DFT results

InGa4AlN6 [Cm]
functional: DFT (LDA)
lattice constant a: 11.81 Å
lattice constant b: 3.195 Å
lattice constant c: 7.629 Å
density: 6.036 g/cm³
mean distance to the nearest neighbour: 1.927 Å
β of the conventional cell: 105.3 °

ScBiO2Te [I4mm, tetragonal]
functional: GW (G₀W₀@PBE)
calculated smallest direct gap: 2.457 eV

MgZnHf2O6 [Pmc21]
functional: HSE06@PBE
calculated smallest direct gap: 5.155 eV

YScP2 [P4/mmm, tetragonal]
functional: DFT (LDA)
volume: 20 Å³ per atom

ordered Ga0.5Al0.5N [P3m1, trigonal]
functional: SevenNet-l3i5 (machine-learned potential)
bulk modulus: 181 GPa

ordered Hf0.5Zr0.5S2 [P-4m2, tetragonal]
functional: HSE06@PBE
calculated smallest direct gap: 1.847 eV

sinoite (Si2N2O), biaxially strained by -3.6% in the (010) plane
functional: DFT (PBEsol)
lattice constant a: 8.609 Å
lattice constant b: 5.599 Å
lattice constant c: 4.692 Å
density: 2.942 g/cm³
mean distance to the nearest neighbour: 1.655 Å
shortest distance from O to its first shell of neighbours: 1.622 Å
observed: Si2N2O (Cmc21): a = 8.843, b = 5.473, c = 4.835 Å (on the paper's own axes); unstrained Si2N2O (orthorhombic, Cmc21): density 2.81 g/cm³ (theoretical (full) density)

NbP [I4_1md, tetragonal], biaxially strained by +1.5% in the (100) plane
functional: MS2
calculated band gap: 0.0 eV
observed: unstrained NbP (non-centrosymmetric tetragonal, I41md): band gap 0 eV (metallic, no gap)

Ti3P2Te3 [P-62m, hexagonal]
functional: PET-OMAD-S (machine-learned potential)
volume: 20 Å³ per atom

ordered In0.75Ga0.25N [P6_3mc, hexagonal]
functional: DFT (PBE)
volume: 15 Å³ per atom

CdZnO2 [R3m], +1% biaxial strain in the (0001) plane
functional: DFT (PBE)
strain normal to the (0001) plane: -0.826 %

ordered Mg0.25Hg0.25Zn0.5Te [P-4m2, tetragonal]
functional: PBE+D3
calculated smallest direct gap: 0.867 eV

TiO2 [P3_221, trigonal], biaxially strained by +1.6% in the (0001) plane
functional: Buckingham (force field)
lowest optical phonon at the zone centre (negative if imaginary): 60.47 cm⁻¹

InB2N3 [Cmc21], -1.5% biaxial strain in the (100) plane
functional: DFT (PBEsol)
lattice constant a: 2.796 Å
lattice constant b: 15.92 Å
lattice constant c: 4.357 Å
density: 6.113 g/cm³
mean distance to the nearest neighbour: 1.649 Å
shortest distance from In to its first shell of neighbours: 2.090 Å

ScZnAlO4 [R3m], -2.4% biaxial strain in the (0001) plane
functional: PW91
remark: doubtful
hole mass (harmonic mean over directions): 1.931 m_e

In6Se5S, 2D form, +1% uniaxial strain along the shortest lattice vector
functional: DFT (r2SCAN)
ionization potential: 6.3 eV

ordered Hg0.4Zn0.6Se0.2Te0.8 [Imm2, orthorhombic], biaxially strained by -3% in the (001) plane
functional: PET-OMat-S (machine-learned potential)
energy relative to the unstrained cell: 8.877 meV/atom
mean in-plane stress, positive in tension: -1.559 GPa

ordered Zr0.75Ti0.25N [Pm-3m, cubic]
functional: AM05
volume: 11 Å³ per atom

wurtzite BN, (11-20) plane strained biaxially by +1.6%, remaining dimensions unchanged
functional: DFT (PBE)
hole mass (harmonic mean over directions): 0.690 m_e
energy relative to the unstrained cell: 9.392 meV/atom
mean in-plane stress, positive in tension: 15.25 GPa

TiHfCN [R3m, rhombohedral], sheared by +2.25% between the [1-100] and [0001] axes
functional: DFT (PBEsol)
mean distance to the nearest neighbour: 2.162 Å
shortest distance from Ti to its first shell of neighbours: 2.141 Å
longest distance from Ti to its first shell of neighbours: 2.209 Å

CsInHf2Se6 [Amm2, orthorhombic], at a pressure of 4 GPa
functional: LAK
density of states within about 0.2 eV of the Fermi level: 0.137 states/eV per atom

Ru2NiAl [Fm-3m], at 8 GPa
functional: DFT (PBE)
density of states within about 0.2 eV of the Fermi level: 1.084 states/eV per atom
mean Fermi velocity: 2.832 10⁵ m/s

FeCoPt2 [Pmmm]
functional: DFT (PBEsol)
lattice constant a: 2.672 Å
lattice constant b: 3.685 Å
lattice constant c: 5.357 Å
density: 15.90 g/cm³
mean distance to the nearest neighbour: 2.637 Å

cuprite Cu2O, sheared by +3% between the [001] and [110] axes
functional: rigid-ion Morse (force field)
remark: without LO-TO splitting
highest zone-center phonon frequency: 708 cm⁻¹
observed: unstrained Cu2O (cuprite, Pn-3m): highest zone-centre phonon 605 cm⁻¹ (single crystal, infrared reflectance with Kramers-Kronig transformation)

In2CuP [Cmcm, orthorhombic], in the Na2CuP lattice
functional: DFT (PBEsol)
remark: doubtful
density of states within about 0.2 eV of the Fermi level: 0.398 states/eV per atom

BeZnSe2 [P3m1, trigonal], sheared by +4.5% between the [1-100] and [0001] axes
functional: DFT (PBEsol)
lowest optical phonon at the zone centre (negative if imaginary): 70.18 cm⁻¹

MoZr5N6 [P-6m2]
functional: optB88-vdW
calculated band gap: 0.0 eV

Mn5C2 [C2/c, monoclinic], biaxially strained by -1.5% in the (001) plane
functional: DFT (PBE)
calculated band gap: 0.0 eV

GaAl2N3 [P3m1, trigonal], ordering with P3m1 symmetry, 17% of pairs unlike
functional: PET-OMat-S (machine-learned potential)
energy relative to the P63mc order: -0.370 meV/atom

ordered InGa0.5Al0.5O3 [R3, rhombohedral], biaxially strained by +4.5% in the (10-10) plane
functional: DFT (r2SCAN)
volume: 11 Å³ per atom

ordered Al0.5Ga0.5Sb [P3m1, trigonal]
functional: GW (G₀W₀@PBE)
calculated band gap: 0.7 eV

SnP3 [R-3m]
functional: optB88-vdW
volume: 22 Å³ per atom
observed: volume 20.65 Å³/atom (diffraction)